crystal & space group & system & functional & remark & result & measured \\
\hline
Ta₂W₂CN₃ & P3m1, no. 156 & P substituting for N (P(N)) (next to 6 W), 1 out of 12 & DFT (PBEsol) & - & electronic DOS in a window of about ±0.4 eV centered on the Fermi energy 0.228 states/eV per atom & - \\
CoIr3Ga12 & Amm2 & - & DFT (LDA) & - & electronic DOS in a window of about ±0.4 eV centered on the Fermi energy 0.288 states/eV per atom & - \\
Ta₂Si & I4/mcm, no. 140 & - & DFT (PBE) & - & electronic DOS in a window of about ±0.4 eV centered on the Fermi energy 0.585 states/eV per atom & - \\
Heusler Co₂FeSi & - & Ru substituting for Fe (Ru(Fe)), 1 out of 8 & DFT (PBEsol) & doubtful & electronic DOS in a window of about ±0.4 eV centered on the Fermi energy 0.809 states/eV per atom; spin polarization ratio near the Fermi energy -47.98 %; total spin magnetic moment of the cell 39.54 μB & - \\
Sn₂Si₄C₃Ge₃ & Pmm2, no. 25 & neutral native C interstitial (Cᵢ), 24-atom host supercell & DFT (r2SCAN) & - & electronic DOS in a window of about ±0.4 eV centered on the Fermi energy 0.035 states/eV per atom & - \\
ZnSiBi₂ & I-42d, no. 122 & - & DFT (r2SCAN) & - & electronic DOS in a window of about ±0.4 eV centered on the Fermi energy 0.058 states/eV per atom & - \\
A15 V₃Si & - & As substituting for Si (As(Si)), x_As = 25% & PW91 & doubtful & electronic DOS in a window of about ±0.4 eV centered on the Fermi energy 1.060 states/eV per atom & - \\
Co3PdSi4 & R3 & - & WC & doubtful: the average over energy may be far from the value at the Fermi level itself, and can even change the other way & electronic DOS in a window of about ±0.4 eV centered on the Fermi energy 0.351 states/eV per atom & - \\
ordered Hf₀.₂₅Ti₁.₇₅N & Amm2, no. 38 & S substituting for N (S(N)) (site 1 of 3), 1 out of 8 & DFT (r2SCAN) & - & electronic DOS in a window of about ±0.4 eV centered on the Fermi energy 0.477 states/eV per atom & - \\
ordered Hf₀.₅Zr₀.₅S₁.₅Te₀.₅ & P3m1, no. 156 & As substituting for S (As(S)) (site 3 of 3), x_As = 3.7% & rev-vdW-DF2 & - & electronic DOS in a window of about ±0.4 eV centered on the Fermi energy 0.168 states/eV per atom & - \\
HfZr3TiN5 & R3m & Mo substituting for Hf, 1 in 4 & DFT (LDA) & - & electronic DOS in a window of about ±0.4 eV centered on the Fermi energy 0.330 states/eV per atom & - \\
LaCoCuSi2 & I-4m2 & Ni substituting for Co, 1 in 5 & DFT (LDA) & - & electronic DOS in a window of about ±0.4 eV centered on the Fermi energy 0.650 states/eV per atom; spin polarization ratio near the Fermi energy -21.73 %; total spin magnetic moment of the cell 3.002 μB; largest on-site spin moment 0.659 μB & - \\
W₂MoC₃ & P-6m2, no. 187 & - & DFT (r2SCAN) & - & electronic DOS in a window of about ±0.4 eV centered on the Fermi energy 0.164 states/eV per atom & - \\
fcc Ir & Fm-3m & - & DFT (PBE) & - & electronic DOS in a window of about ±0.4 eV centered on the Fermi energy 1.002 states/eV per atom; Voigt–Reuss–Hill shear modulus 219.9 GPa; E_Hill 545.7 GPa; C11 585.8 GPa; C12 233.6 GPa; C44 255.1 GPa & shear modulus 210 GPa (fcc, 298 K, annealed), Young's modulus 520 GPa (291 K), C11 580 GPa (single crystal, 300 K), C12 242 GPa (single crystal, 300 K), C44 256 GPa (single crystal, 300 K) \\
Cr2VO4 & Fd-3m & neutral V vacancy, 28-atom cell & DFT (PBE) & - & electronic DOS in a window of about ±0.4 eV centered on the Fermi energy 0.232 states/eV per atom; spin polarization ratio near the Fermi energy 73.12 %; total spin magnetic moment of the cell 30.9 μB; largest on-site spin moment 2.925 μB & - \\
Ti₃Al₂N₅ & C2/m, no. 12 & - & TPSS & - & electronic DOS in a window of about ±0.4 eV centered on the Fermi energy 0.327 states/eV per atom & - \\